First-principles data

hexagonal Pt5Y (P6/mmm) was studied in r²SCAN, where its average volume per atom equals 18.0 Å³/atom.
Within HSE06@PBE, monoclinic Al2GaP2N (Cm) is found to have a computed E_g of 1.20 eV.
LaI3 (P63/m) was studied in GGA-PBEsol, where its Voigt–Reuss–Hill shear modulus equals 13.01 GPa, its VRH-averaged elastic modulus E equals 33.25 GPa, its C11 equals 35.09 GPa, its C12 equals 12.64 GPa and its C13 equals 24.28 GPa.
anti-CdI2-type Ta2C was studied in GGA-PBEsol, where its basal-plane resistivity due to electron-phonon scattering at 300 K equals 15.96 μΩ·cm, its phonon contribution to the c-axis resistivity at 300 K equals 12.96 μΩ·cm, its total EPC strength λ equals 0.180 and its mean free path of electrons at 300 K equals 17.77 nm. Experiment gives it a resistivity of 49 μΩ cm (293 K).
Within r²SCAN, tetragonal Ga2AgTi (I-4m2) is found to have a N(E) within ~0.2 eV of E_F of 0.662 states/eV per atom, a ⟨v_F⟩ of 4.497 10⁵ m/s, a Voigt–Reuss–Hill shear modulus of 44.57 GPa, a VRH-averaged elastic modulus E of 117.8 GPa, a C11 of 164.0 GPa and a C12 of 104.8 GPa.
Within GGA-PBEsol, 211 MAX phase AlNb2C (-4.5% biaxial strain in the (10-10) plane) is found to have a bulk resistivity at room temperature of 13.9 μΩ·cm. Experimentally, unstrained AlNb2C (P63/mmc) has a resistivity of 39 μΩ cm (295 K).
AlB2-type ScB2 (+2.25% shear strain between [11-20] and [1-100]) was studied in GGA-PBEsol, where its mean NN distance equals 2.023 angstrom, its shortest Sc–X distance (X in the first shell) equals 2.496 angstrom and its maximum first-shell Sc–neighbour separation r_max equals 2.520 angstrom.
Within GGA-PBE, hexagonal AlBaGe (P-6m2) is found to have an average volume per atom of 28.9 Å³/atom.
TiGa3 (P4/mmm) (on the lattice of TiAl3) was studied in GGA-PBEsol, where its product of resistivity and electron mean free path in the ab plane equals 9.678 10⁻¹⁶ Ω m² and its ρ_0λ along c equals 10.90 10⁻¹⁶ Ω m².
Within optB88-vdW, Cs2SnBr5Cl (I4mm) is found to have an average volume per atom of 35.1 Å³/atom.
tetragonal Al2IrTi (I-4m2) was studied in GGA-PBEsol, where its enthalpy of formation equals -0.66 eV per atom.
wurtzite ZnS (P63mc) (+3% biaxial strain in the (0001) plane) was studied in DFT-LDA, where its average volume per atom equals 19.4 Å³/atom. In the lab, unstrained ZnS (P63mc) shows a volume of 19.81 Å³/atom (diffraction).